Simulation summary

[r2SCAN+rVV10] tetragonal U2CoBiSb3 [No. 115]: net spin moment = 0.0 μB/atom
[GGA-PBE] monoclinic SrBiO2Br [No. 12]: cell volume per atom = 22 Å3/atom; vs expt.: SrBiO2Br (Cmcm): volume 20.88 Å³/atom (diffraction)
[r2SCAN+rVV10] rhombohedral Mn2CrTi2N5 [No. 160]: site magnetic moment (max.) = 3.44 μ_B, saturation magnetic polarisation J_s = 0.00 T, energy of the lowest non-ferromagnetic order relative to the ferromagnetic state = -392 meV per magnetic atom
[r2SCAN+U] tetragonal MnF2 [No. 87]: net spin moment = 0.0 μB/atom
[r²SCAN] rhombohedral Mo3Se3I [No. 148]: cell volume per atom = 23 Å3/atom
[r2SCAN fit to orders] rhombohedral BaNiF4 [No. 160], transition: Curie: Curie temperature T_C in the mean-field approximation (energy-mapping method) = 275 K, Curie–Weiss temperature Θ_CW from exchange parameters fitted to magnetic orderings = -271 K, spin-wave bandwidth from exchange constants fitted to magnetic orderings = 103 meV
[r²SCAN] Ar4CsKTe [P-6m2]: cell volume per atom = 41 Å3/atom
[r2SCAN+rVV10] monoclinic Na3Ge2Br7 [No. 12]: cell volume per atom = 28 Å3/atom
[r2SCAN+rVV10] monoclinic TlTaN2Br6 [No. 8]: bulk modulus = 15 GPa
[r2SCAN+D4] orthorhombic C3H3S2Br [No. 63]: volumetric mass density = 2.11 g/cm3, ΔE vs. competing phases = 141 meV atom⁻¹
[r²SCAN] orthorhombic Na2BeSiO4 [No. 31]: net spin moment = 0.0 μB/atom
[GGA-PBE] orthorhombic Ti2VN3 [No. 71]: E_f = -1.5 eV per atom
[GGA-PBE] tetragonal CrSBr [No. 109]: volumetric mass density = 4.12 g/cm3, ΔE vs. competing phases = 58 meV atom⁻¹, cohesive energy = 3.57 eV per atom; vs expt.: CrSBr (Pmmn): density 4.099 g/cm³ (single crystal, 294 K, X-ray density, single-crystal X-ray diffraction)
[r²SCAN] tetragonal LaCoPH [No. 129]: cell volume per atom = 15 Å3/atom
[GGA-PBE] monoclinic La5Ir2 [No. 15]: E_f = -0.5 eV per atom
[r²SCAN] rhombohedral CaTiO3 [No. 148]: net spin moment = 0.0 μB/atom
[r2SCAN+rVV10] monoclinic CrPSe4 [No. 12]: volumetric mass density = 4.70 g/cm3, ΔE vs. competing phases = -40 meV atom⁻¹, cohesive energy = 3.44 eV per atom
[the Bethe-Salpeter equation (on r2SCAN's bands)] triclinic Na3LiRe4O16 [No. 2]: BSE-calculated electron–hole binding energy of the lowest-lying spin-singlet exciton = 3.620 eV, energy separation from S_1 to the first bright excitonic state = 476 meV, offset above S_1 of the lowest singlet exciton that is not optically dark = 455 meV, first bright exciton's total oscillator strength = 0.11 per nm³, lowest bright exciton oscillator strength for optimally polarised light = 0.3 per nm³, exciton singlet–triplet splitting = 516.9 meV
[GGA-PBE] tetragonal Ca2Sb [No. 139]: cell volume per atom = 32 Å3/atom; vs expt.: Ca2Sb (I4mm): volume 30.04 Å³/atom (diffraction)
[r²SCAN] tetragonal NiRhP [No. 129]: net spin moment = 0.0 μB/atom
[r²SCAN] rhombohedral MoAl5 [No. 167]: net spin moment = 0.0 μB/atom
[HSE] Rb2BaAs2 [P63/mmc]: cell volume per atom = 39 Å3/atom
[GGA-PBE] KLi2BP2 [I4/mmm]: cell volume per atom = 21 Å3/atom
[r2SCAN+U] BaCoO3 [Cmc21]: E_f = -1.8 eV per atom
[GGA-PBE] tetragonal VMnSi [No. 129]: site magnetic moment (max.) = 1.61 μ_B, saturation magnetic polarisation J_s = 0.00 T, abs(P(E_F)) = 0.0 %, energy of the lowest non-ferromagnetic order relative to the ferromagnetic state = -14 meV per magnetic atom
[r2SCAN+U] triclinic LiMgCr2O7 [No. 1]: E_f = -2.1 eV per atom
[rev-vdW-DF2] tetragonal MgF2 [No. 137]: net spin moment = 0.0 μB/atom
[r2SCAN+rVV10] beta-BaZn2As2: E_f = -0.8 eV per atom
[r2SCAN+rVV10] tetragonal Pt2ThSe4 [No. 88]: net spin moment = 0.0 μB/atom
[r²SCAN] rhombohedral MnTcO3 [No. 161]: calculated direct band gap = 1.16 eV
[HSE] tetragonal CuInSnSe4 [No. 82]: calculated band gap = 1.3 eV; vs expt.: CuInSnSe4 (tetragonal): band gap 0.71 eV
[r2SCAN+rVV10] orthorhombic RbIBr2 [No. 62]: cell volume per atom = 36 Å3/atom